r²SCAN predicts that a sheet of ZrSeTe has an ionisation energy of 5.1 eV.
r²SCAN predicts that the neutral point defect O(i) in CsCl-type ZnZr (32 atoms per supercell) has a largest host-atom relaxation distance of 0.399 Å.
r2SCAN+rVV10 predicts that H substituting for Li in ferroelectric LiNbO3 (R3c) (1 in 14) has an energy of substitution of 2.5 eV.
PBEsol predicts that Ca2Pt2Sn (Immm, No. 71) has an elastic Debye temperature θ_D of 244.8 K.
PBEsol gives the point defect Mn(Pd) in L12 FePd3 (1-in-24 replacement) a density of states within about 0.4 eV of the Fermi energy of 0.991 states/eV per atom, a DOS spin polarization near E_F of -48.71 %, a total spin moment per cell of 37.81 Bohr magnetons and a largest on-site spin moment of 3.715 Bohr magnetons.
PBEsol gives the (110) surface of Zr2RuPd (P4/mmm) (9.1 Å film) a γ_surf of 1.7 J m⁻².
HSE12s+SOC predicts that the (100) surface of Ca3Ag2 (P4/mbm) (8.0 Å film) (remark: doubtful: it includes the strain energy of another functional's geometry) has a γ_surf of 0.6 J m⁻².
HSE06 gives the neutral point defect V(Si) in TiIrSi (Pnma, No. 62) (24 atoms per supercell) (remark: doubtful: the average over energy may be far from the value at the Fermi level itself, and can even change the other way) a density of states within about 0.4 eV of the Fermi energy of 0.372 states/eV per atom.
LDA gives Y2Cu3Ga2 (C2/m, No. 12) a heat of formation of -0.4 eV/atom.
r²SCAN predicts that TaZn3(10-10) surface (P63/mmc, No. 194) (11.9-Å-thick slab) has a mean nearest-neighbour (NN) spacing of 2.659 Å, a separation of the film's two opposite outermost atomic planes of 11.05 Å and a shortest nearest-neighbor distance of 2.616 Å.
PBEsol predicts that the (100) surface of Fe4Co4Ni5 (I4/m) (13.4 Å film) has a net spin moment of 1.6 μB/atom.
MS1 gives a neutral Al interstitial in SrCaAl4O8 (Imm2) (42-atom cell) a total spin moment per cell of 1 Bohr magnetons and a largest on-site spin moment of 0.114 Bohr magnetons.
vdW-DF2 gives In substituting for Zn (site 1 of 4) in Cd2Zn4S3Se3 (Pm) (1 in 8) a calculated width of the largest electronic gap close to E_F of 0.586 eV and a calculated electronic gap between occupied and empty levels of 0.000 eV.
r2SCAN+rVV10 predicts that pyrochlore iridate Lu2Ir2O7 has a density of states within about 0.4 eV of the Fermi energy of 0.436 states/eV per atom.
PET-MAD-S 1.6 (machine-learned potential) gives MgSc4Zr (P4/mmm) a stiffness matrix element C44 of 38.72 GPa, a polycrystalline Poisson's ratio ν (Hill average) of 0.297, a longitudinal sound velocity v_l (polycrystalline) of 4.824 km/s, an aggregate shear-wave velocity V_S of 2.591 km/s and an elastic Debye temperature θ_D of 296.8 K.
PBEsol predicts that RuCoNi2 (R-3m, No. 166) has a unit-cell edge length a of 2.534 Å, a c lattice constant of 24.44 Å, a density of 10.17 g cm⁻³, a mean nearest-neighbour (NN) spacing of 2.477 Å and a shortest nearest-neighbor distance of 2.457 Å.
Experiment gives bulk TlCl (Pm-3m) a band gap of 3.2 eV (single crystal, luminescence excitation spectra). TASK predicts that the (001) surface of TlCl (Fm-3m) (15.8 Å film) has a calculated band gap of 4.6 eV.
PBEsol gives a neutral H interstitial in Sn3Ge5 (P-4m2) (32-atom cell) a density of states within about 0.4 eV of the Fermi energy of 0.134 states/eV per atom.
PET-OMAD-S (machine-learned potential) predicts that Cs2Mg2KTlTe4 (Cm, No. 8) has a cell volume per atom of 40 Å³ per atom.
PBEsol gives the point defect Be(Pd) in cubic palladium diselenide (1-in-16 replacement) a density of states within about 0.4 eV of the Fermi energy of 0.561 states/eV per atom.
LDA predicts that the (001) surface of NaSnF2Br (P21/m) (7.7 Å film) has an ionisation energy of 5.9 eV.
r²SCAN predicts that a neutral Br vacancy in Zn2PBr (I-42d) (32-atom cell) (remark: doubtful) has a total spin moment per cell of 0.111 Bohr magnetons and a largest on-site spin moment of 0.003 Bohr magnetons.
r²SCAN gives the point defect Hf(Ti) (site 1 of 4) in Ti2Pt2GeSi (R3m, No. 160) (8.33% Hf substitution) a calculated width of the largest electronic gap close to E_F of 1.116 eV and a calculated electronic gap between occupied and empty levels of 1.116 eV.
TM gives CuAlGe(110) surface (F-43m, No. 216) (8.1-Å-thick slab) a density of states within about 0.2 eV of the Fermi energy of 0.279 states/eV per atom.